First-principles data

β-Si3N4 by r²SCAN+rVV10 -> bulk elastic modulus 257 GPa; vs observed: bulk modulus 270 GPa (equation of state)